Simulation summary

W2Mo (space group I4/mmm) was studied in PET-OMat-S (machine-learned potential), where its volume equals 16.0 Å³ per atom.
As measured, AsBeNa (P63/mmc) has a volume of 18.85 Å³/atom (diffraction). Within PBE, AsBeNa (space group #194) is found to have a volume of 19.0 Å³ per atom.
When PtSb2 (Pa-3) is measured, the volume is 22.28 Å³/atom (diffraction). Within PBE, pyrite-type PtSb2 (space group Pa-3) is found to have a volume of 23.4 Å³ per atom.
As measured, Al (Fm-3m) has a volume of 16.41 Å³/atom (diffraction). fcc aluminum was studied in PBEsol, where its volume equals 16.2 Å³ per atom.
B4Co5Lu2Ru (space group #65) was studied in PBE, where its volume equals 11.1 Å³ per atom.
Within r2SCAN, Bi2Sb2SeSTe4 (space group Cm) is found to have a volume of 32.7 Å³ per atom.
Experimentally, ZnGeN2 (Pna21) has a volume of 11.40 Å³/atom (diffraction). ZnGeN2 (space group R3m) was studied in PBE, where its volume equals 11.9 Å³ per atom.
Within PBE+D3(BJ), Ga3S2Se (space group #12) is found to have a volume of 22.6 Å³ per atom.